Simulation summary

PBEsol run on R-Nb2O5 [C2/m], -3% uniaxial strain along [001], other dimensions held (remark: doubtful) finished: lowest optical phonon at the zone centre (negative if imaginary) = -52.80 cm⁻¹
GLLB-SC run on Ba3SSe2 [P-3m1] finished: calculated band gap = 4.16 eV
r2SCAN run on LaYCo [Immm], at 2 GPa finished: lowest optical phonon at the zone centre (negative if imaginary) = 55.37 cm⁻¹
HSE06 run on RhPd [R-3m] finished: volume = 14.1 Å³ per atom
r2SCAN run on Mg2SeTe [I-42d], at 1.5 GPa (remark: without LO-TO splitting) finished: highest zone-center phonon frequency = 317 cm⁻¹
PBEsol run on MgZrRuRh [P4mm] finished: elastic Debye temperature = 387.5 K
r2SCAN+rVV10 run on MnNi [P4/mmm], on the lattice of MnCu finished: calculated band gap = 0.00 eV [experiment: unstrained MnNi (L1_0, P4/mmm): band gap 0 eV (a metal, no gap)]
PBEsol+DMFT run on Ti2MnVPt4 [Cmmm] finished: largest lasting moment of a d shell in the paramagnet = 3.512 μB, largest instantaneous moment of a d shell = 3.675 μB
HSEsol run on Ge2Sn7C [R3m] finished: volume = 27.8 Å³ per atom
MACE-MPA-0 (machine-learned potential) run on HfV3N4 [I4/mmm] finished: volume = 9.5 Å³ per atom
HISS run on 2H-WSe2 [P63/mmc] finished: calculated smallest direct gap = 2.124 eV [experiment: smallest direct gap 1.69 eV (0 K, reflectance of the A exciton)]
PBEsol run on AgSO3 [P21/m] finished: formation energy = -0.57 eV per atom
PBEsol run on SrMnRhP2 [I-4m2] finished: volume = 17.1 Å³ per atom
HSE06 run on Li4HgSb2 [R-3m] finished: calculated smallest direct gap = 1.493 eV
r2SCAN+rVV10 run on SiBiSe3 [P-31m] finished: volume = 27.6 Å³ per atom
AM05 run on ZrCuAuZn [F-43m] finished: calculated band gap = 0.00 eV
LDA run on TeSePtS6 [Cm] (remark: doubtful: it includes the strain energy of another functional's geometry) finished: energy of mixing from Te2PtS6 and Se2PtS6 in the C2/m structure = 10.83 meV/atom
HSE06 run on Hf2TaNbGe2 [Immm] finished: volume = 18.2 Å³ per atom
PBEsol run on LuTaN2 [P63/mmc] finished: bulk modulus = 278 GPa
MACE-MPA-0 (machine-learned potential) run on HfZrV2Ge2 [I4mm], on the lattice of HfZrNb2Ge2 (remark: without LO-TO splitting) finished: highest zone-center phonon frequency = 242 cm⁻¹
PET-OMat-S (machine-learned potential) run on Y4RuCu3 [P4/mmm] finished: shear modulus (Hill average) = 35.17 GPa, Young's modulus (Hill average) = 91.76 GPa, elastic constant C11 = 130.5 GPa, elastic constant C12 = 52.61 GPa, elastic constant C13 = 55.69 GPa, elastic constant C33 = 115.5 GPa
TASK run on SnSi13 [R3m] finished: calculated smallest direct gap = 1.184 eV
r2SCAN run on Ba2ZnSn [Fm-3m] finished: formation energy = -0.53 eV per atom
PBEsol+DMFT run on Lu3NbN4 [Cmmm] finished: calculated band gap = 0.00 eV
r2SCAN run on MgCdHgTe3 [Imm2] finished: calculated smallest direct gap = 1.020 eV
r2SCAN run on Ru3CdAl4 [Pmmm] finished: electron-phonon coupling constant λ = 0.204, electrons' mean free path at 300 K = 19.35 nm
rev-vdW-DF2 run on SiSb2S4 [R-3m] finished: lowest optical phonon at the zone centre (negative if imaginary) = -70.88 cm⁻¹
r2SCAN run on Cs3AgMoWO8 [P3m1], on the lattice of Cs3NaMoWO8 (remark: without LO-TO splitting) finished: highest zone-center phonon frequency = 936 cm⁻¹
PET-MAD-S 1.6 (machine-learned potential) run on Cs3H2F [Immm] finished: formation energy = -1.11 eV per atom
HSE03 run on AgBi3Se6 [P-1] finished: volume = 28.1 Å³ per atom
r2SCAN+rVV10 run on MgTlI3 [P21/m] finished: hole mass (harmonic mean over directions) = 0.531 m_e, highest zone-centre vibration of the computed cell = 231.0 cm⁻¹
HSE06 run on InGa2Al3Sb6 [P3m1], at 3 GPa finished: change in volume = -4.939 %